Simulation summary

As measured, MnV2O6 (C2/m) has a smallest direct gap of 1.44 eV (powder, diffuse reflectance). Calculations on brannerite-type manganese metavanadate [No. 12] with r2SCAN+U yield a calculated Eg^dir of 1.44 eV.
Calculations on Ta₄PdS₂ [No. 139] with r2SCAN+rVV10 yield a volume per atom of 16 Å³ per atom.